First-principles data

Formula; Space group; Case; Method; Mean atomic volume [A^3/atom]; expt.
Ga2Au2HfBa; P-6m2; -; GGA-PBEsol; 22.2; -
Al2Ga3BAs6; P3m1; +0.8% biaxial strain in the (0001) plane; HSE; 21.7; -
Ca3Na3AsSb2; P-62m; -; PET-OMat-S (machine-learned potential); 27.8; -
B2 CoGa; Pm-3m; -; SG4; 11.5; volume 11.92 Å³/atom (diffraction)
AlLuY2O; P4/mmm; -; MACE-MPA-0 (machine-learned potential); 21.1; -
SnSr2O4; Cmce; at 2.5 GPa; r2SCAN+D3(BJ); 14.4; -
Cu2CdSiO4; C2/m; -; GGA-PBEsol; 11.6; -
TiTeSe2S2; P-1; +2.4% biaxial strain in the (100) plane; LDA; 22.9; -
Pt4S5Se3; Pm; -; r2SCAN+D3(BJ); 19.6; -
zinc-blende BeTe; -; -; GGA-PBEsol; 22.0; -
Rh2SrP2; I4/mmm; -; GGA-PBEsol; 17.8; -
MgZn4Se5; I-4m2; -; vdW-DF2; 26.1; -
NbTl2FrS4; I-42m; +1.6% uniaxial strain along [110]; GGA-PBEsol; 30.8; -
Ag2YLaTe4; P2_1; -; LDA; 29.1; -
ZnBeTe2; P-4m2; +1.5% uniaxial strain along [001]; GGA-PBEsol; 25.0; -
Si4GeSn3; Amm2; -; r2SCAN+rVV10; 25.3; -
TiSc2SrO6; P-3m1; -; PET-OMat-S (machine-learned potential); 13.3; -
BeAuAs; P6_3mc; -; AM05; 16.8; -
CdCu2Mg; Fm-3m; -; MS2; 15.1; -
GaBP2; P3m1; -; optB88-vdW; 16.1; -
LaCa2S3; P-3m1; -; r²SCAN; 23.9; -
TiCo2Si2; I4/mmm; -; LDA; 12.2; -
GeSi5C2; Pmm2; +1.2% uniaxial strain along [100]; HISS; 14.7; -
CaSrSe4; C2; -; OFR2; 26.6; -